Computed values

- rhombohedral ZrAl2PbO6 (space group No. 155), on the lattice of BaAl2ZrO6: r2SCANh theoretical lowest direct band-gap energy E_dir 4.052 eV
- tetragonal InSc2N3 (space group No. 139): GGA-PBE theoretical lowest direct band-gap energy E_dir 0.543 eV
- monoclinic ZnSrSi2O6 (space group No. 15), on the lattice of CaZnSi2O6: HSE06@PBE theoretical lowest direct band-gap energy E_dir 6.516 eV
- tetragonal GaScB2N4 (space group No. 111): GGA-PBEsol theoretical lowest direct band-gap energy E_dir 2.488 eV
- tetragonal ordered Cd0.5Hg0.5Te (space group No. 115): B3LYP theoretical lowest direct band-gap energy E_dir 0.873 eV
- Sb2O3 (space group Fd-3m), -0.5% biaxial strain in the (001) plane: r2SCAN+D4 theoretical lowest direct band-gap energy E_dir 3.613 eV; vs experiment: unstrained Sb2O3 (Pccn): band gap 3.32 eV (powder, UV-Vis diffuse reflectance)
- orthorhombic Al3P2As (space group No. 44), +0.8% biaxial strain in the (001) plane: DFT-LDA theoretical lowest direct band-gap energy E_dir 1.456 eV
- tetragonal ordered Mg0.5Zn0.5O (space group No. 115), +5.4% shear strain between [100] and [001]: GW (G₀W₀@PBE) theoretical lowest direct band-gap energy E_dir 3.816 eV; vs experiment: Mg0.5Zn0.5O (alloy, P63mc): band gap 4.5 eV (film)
- rhombohedral Sr2BN2Br (space group No. 166), -1% biaxial strain in the (0001) plane: r2SCANh theoretical lowest direct band-gap energy E_dir 4.167 eV
- Cu2O (space group Pn-3m), -1.2% biaxial strain in the (111) plane: GGA-PBE theoretical lowest direct band-gap energy E_dir 0.443 eV; vs experiment: unstrained Cu2O (cuprite, Pn-3m): band gap 2.0 eV
- monoclinic BiSbSeTe2 (space group No. 6), +3% shear strain between [010] and [100]: HSE06@PBE (remark: doubtful: the gap is so narrow that the bands may be crossed or inverted) theoretical lowest direct band-gap energy E_dir 0.088 eV
- GeZrO4 (space group Cmmm): GW (G₀W₀@LDA) theoretical lowest direct band-gap energy E_dir 3.129 eV